DFT results

HSE06 hybrid DFT predicts that the silver scandium oxide AgScO2 (P6_3/mmc, No. 194) has a calculated band gap of 3.59 eV. Measurements on AgScO2 (R-3m) find an optical gap of 3.8 eV (powder, diffuse reflectance).
DFT-LDA predicts that the La-Cd-Cu compound La2CdCu (Pm, No. 6) (at the lattice parameters of La2AuCu) has a density of states within about 0.2 eV of the Fermi level of 1.012 states/eV per atom and a mean Fermi velocity of 2.580 10⁵ m/s.
HSE06 hybrid DFT predicts that the sodium lithium molybdenum fluoride NaLi2MoF6 (R-3, No. 148) (uniaxial strain ε = -1.5% along [0001]) has a lowest optical phonon at the zone centre (negative if imaginary) of 109.0 cm⁻¹.
DFT (PBEsol) gives the Mn-Rh-Pt-Ga compound MnRhPtGa (F-43m, No. 216) a density of states within about 0.2 eV of the Fermi level of 0.547 states/eV per atom, a mean Fermi velocity of 4.236 10⁵ m/s, a spin polarisation near the Fermi level of -17.01 % and a largest spin moment on one atom of 3.718 μB.
SevenNet-0 (machine-learned potential) gives V6CN2 (P-31m, No. 162) a formation energy of -0.85 eV per atom.
MS2 predicts that the Sr-Y-Ga compound SrYGa2 (Amm2, No. 38) (remark: doubtful: the average over energy may be far from the value at the Fermi level itself, and can even change the other way) has a density of states within about 0.2 eV of the Fermi level of 0.634 states/eV per atom.
DFT (PBEsol) predicts that the Sr-Mg-In compound SrMgIn2 (Fm-3m, No. 225) has a bulk modulus of 37 GPa.
PET-MAD-S 1.6 (machine-learned potential) predicts that the Nb-Ru-Al compound NbRu2Al (Fm-3m, No. 225) has a lowest optical phonon at the zone centre (negative if imaginary) of 194.9 cm⁻¹.
rev-vdW-DF2 gives In5N4P (R3m) (-0.75% uniaxial strain along [0001]) a calculated band gap of 0.00 eV.
MACE-MPA-0 (machine-learned potential) gives AcHgO6I (P312, No. 149) (-1.5% (0001) biaxial strain) a volume of 15.9 Å³ per atom.
EAM (force field) predicts that the Ti-Cu-Al compound TiCu2Al (Fm-3m, No. 225) (uniaxial strain ε = -3% along [110]) has a volume of 14.7 Å³ per atom. When unstrained TiCu2Al (Fm-3m) is measured, the volume is 13.66 Å³/atom (diffraction).
DFT (PBEsol) predicts that HfZrMo2 (P4/mmm) (on the lattice of HfTaMo2) has a resistivity from phonons at 300 K (in the basal plane) of 26.20 μΩ cm, a resistivity from phonons at 300 K (along c) of 25.08 μΩ cm, an electron-phonon coupling constant λ of 1.694 and an electrons' mean free path at 300 K of 1.941 nm.